DFT results

γ-Mg<sub>2</sub>SiO<sub>4</sub>, neutral point defect V<sub>Mg</sub>, 56-atom cell, from the pure elements | r²SCAN+D3(BJ) | ΔE<sub>f</sub> 9.22 eV
AlGa<sub>3</sub>O<sub>6</sub> (Pm) | PW91 (remark: doubtful: it includes the strain energy of another functional's geometry) | E<sub>mix</sub> (ref. Al<sub>2</sub>O<sub>3</sub> and Ga<sub>2</sub>O<sub>3</sub>, both R3m) 40.80 meV/atom
ScTaO<sub>4</sub> (C2/c), (010) surface, 10.8 Å film | r2SCAN | ionisation energy 6.82 eV
Ti2ZrS6 (P-3m1), neutral Zr-on-Ti antisite, 36-atom cell | HSEsol | computed largest E<sub>g</sub> near the Fermi energy 0.841 eV | computed ε(lowest unoccupied) − ε(highest occupied) 0.841 eV
SnSe<sub>2</sub>, isolated sheet | HSE06@PBE | EA 5.02 eV
ZrTi<sub>2</sub>N<sub>3</sub> (I4/mmm), (110) surface, 4.4 Å film | PBE | vacuum work function 1.96 eV
LaCuOS (P4/nmm) | MACE-MPA-0 (machine-learned potential) | V/N 17.1 Å^3/atom; vs measured: volume 17.00 Å³/atom (diffraction)
MnAu<sub>4</sub> (I4/m), (110) surface, 9.1 Å film | PBEsol | vacuum work function 4.99 eV
rhombohedral CsGeI<sub>3</sub>, neutral point defect V<sub>I</sub>, 45-atom cell, from the pure elements | PBEsol | ΔE<sub>f</sub> 2.07 eV
SrHfZn<sub>4</sub>Sb<sub>4</sub> (P2/m) | LAK | average DOS within approximately ±0.4 eV of the Fermi level 0.318 states/eV per atom
AgCuBr<sub>2</sub> (R3m) | PBE | m<sub>h</sub>* (harmonic average over directions) 0.515 m_0 | Hill shear modulus 4.79 GPa | E<sub>VRH</sub> 13.71 GPa | elastic stiffness c11 38.71 GPa | elastic stiffness c12 27.00 GPa
Mg<sub>2</sub>Sb<sub>2</sub>Se<sub>3</sub>S<sub>3</sub>, isolated sheet | PBE+D3 (remark: doubtful: it includes the strain energy of another functional's geometry) | mixing enthalpy ΔH<sub>mix</sub> with respect to MgSbSe<sub>3</sub> and MgSbS<sub>3</sub> in the same 2D structure 1.383 meV/atom
SnGeN<sub>2</sub> (Ima2), (010) surface, 3.9 Å film | HSE06 | computed minimum direct band gap 2.078 eV
PtNiSi2 (Pmn21) | PET-OMat-S (machine-learned potential) | E<sub>form</sub> -0.55 eV atom⁻¹
face-centered cubic Au, (111) surface, 21.2 Å film | WC | average DOS within approximately ±0.2 eV of the Fermi level 0.299 states/eV per atom
Li<sub>3</sub>NbS<sub>4</sub> (P-43m), point defect Ag<sub>Li</sub>, 1 in 12 | LDA | substitutional energy 1.71 eV
rock-salt ScN (Fm-3m) | r2SCAN | computed minimum direct band gap 1.333 eV; vs measured: smallest direct gap 2.1 eV (rock-salt)
TiPtSe3Te (Cm), sheet, 1 layer | PET-OMAD-S (machine-learned potential) (remark: doubtful: it includes the strain energy of another functional's geometry) | E<sub>form</sub> -0.68 eV atom⁻¹
Ca<sub>2</sub>Au<sub>2</sub>Pb (P4/mbm), (100) surface, 3.9 Å film | LDA | vacuum work function 3.53 eV
InGa<sub>2</sub>P<sub>2</sub>As (Imm2) | PBE | V/N 23.5 Å^3/atom
Pt<sub>3</sub>Si<sub>2</sub> (Cmcm) | PBE | V/N 15.3 Å^3/atom
BaCaCu<sub>4</sub>O<sub>4</sub> (I-4m2) | MACE-MPA-0+D3(BJ) (machine-learned potential) | E<sub>form</sub> -1.43 eV atom⁻¹
MnO (R-3m), point defect N<sub>O</sub>, under +4.5% of biaxial strain in the (0001) plane, 1 in 16 | PBE | a 3.327 Å | c 7.059 Å | mean dopant-site bond length (CN = 6) 2.147 Å | per-atom volume change ΔV/V<sub>0</sub> -0.675 %
Li4RhH4 (I4/m), (001) surface, 4.1 Å film | PBE+rVV10L (remark: doubtful: it includes the strain energy of another functional's geometry) | surface energy 0.72 J m-2
Mn<sub>2</sub>CoZnF<sub>8</sub> (P2/m) | PBE | V/N 12.9 Å^3/atom
CrSiTe<sub>3</sub> (R-3), point defect Bi<sub>Si</sub>, 1 in 6 | r2SCAN (remark: doubtful: the moment doesn't fit the electron count, so bands are partly filled on this k-mesh) | M<sub>tot</sub> per cell 17.88 μB | maximum local spin moment 3.303 μB
GaAl<sub>3</sub>As<sub>3</sub>Bi (R3m), (11-20) surface, 6.2 Å film | PBEsol | surface energy 0.64 J m-2
PbHCl (P6<sub>3</sub>/mmc) | PBEsol | a 3.924 Å | c 8.524 Å
LaNiZn (P31m), point defect Cu<sub>Ni</sub> (6-fold site), 1 in 9 | PBEsol | substitutional energy 0.29 eV
Ga<sub>4</sub>AlPAs<sub>4</sub> (I-4m2), (100) surface, 8.0 Å film | LDA (remark: doubtful: it includes the strain energy of another functional's geometry) | surface energy 0.84 J m-2
Ga<sub>5</sub>AsSb<sub>4</sub> (R3m), point defect Te<sub>Sb</sub> (site 1 of 4), 6.25% Te | PBEsol | average DOS within approximately ±0.4 eV of the Fermi level 0.093 states/eV per atom
PbSn<sub>4</sub>Se<sub>5</sub> (I4/mmm) | MACE-MPA-0 (machine-learned potential) | V/N 28.2 Å^3/atom